Computed values

Q: What does r2SCAN give for Ca₂Co₁₂P₇ in P-6?
A: The mean atomic volume is 11.8 Å^3/atom.
When Ca2Co12P7 (P-6) is measured, the volume is 12.17 Å³/atom (diffraction).

Task: estimate the r2SCAN result for YCrCoSi₂ in P4/nmm.
Answer: enthalpy of formation -0.65 eV per atom

Q: What does r2SCAN+rVV10 give for the nickel ditelluride(100) surface in Fd-3m (spin-restricted)?
A: The surface energy is 0.55 J/m^2.

Q: What does r2SCAN give for Fe₃Pt in Fm-3m?
A: The bulk elastic modulus is 198 GPa.

Q: What does r2SCAN give for Ca₇LaCo₈N₈ in I-4m2?
A: The crystallographic density D_x is 4.58 g/cm^3, the E_hull (compound itself excluded from the hull) is 24 meV/atom, the cohesive energy is 4.67 eV per atom and the electronic density of states at the Fermi level N(E_F) is 0.29 per eV per atom.

Q: What does r2SCAN give for ThCN in C2/m?
A: The elastic shear modulus is 37 GPa and the Young modulus is 99 GPa.

Q: What does r2SCAN give for hexagonal titanium diboride?
A: The crystallographic density D_x is 4.52 g/cm^3, the cohesive energy is 6.80 eV per atom and the electronic density of states at the Fermi level N(E_F) is 0.124 per eV per atom.
Experiment gives it a density of 4.45 g/cm³ (ceramic) and a cohesive energy of 1860 kJ/mol.

Q: What does r2SCAN give for TlYNbO₂ in P3?
A: The calculated band gap E_g is 0.00 eV.

Q: What does r2SCAN give for AlNb₂N₃ in P6₃/mmc?
A: The magnetic moment is 0.00 μ_B/atom.

Task: estimate the r2SCAN result for the Mn₂Co₄GeAs(113) surface in P4/mmm.
Answer: surface energy 1.96 J/m^2

Task: estimate the PBEsol+DMFT at 600 K with U = 6.2 eV, paramagnetic result for Ba₄Sc₂Cr₄HfV₂As₂O₈ in P4/mmm (u: 6.2, double counting: following, bands: pbesol, kelvin: 600).
Answer: DMFT-calculated electronic gap of the paramagnet 0.0 eV, largest long-lived local moment of the paramagnet along a single axis from dynamical mean-field theory 2.42 μB and largest DMFT instantaneous on-site magnetic moment (z component) 3.07 μB

Task: estimate the PBEsol result for FeCoB in Fmmm.
Answer: magnetic moment 0.92 μ_B/atom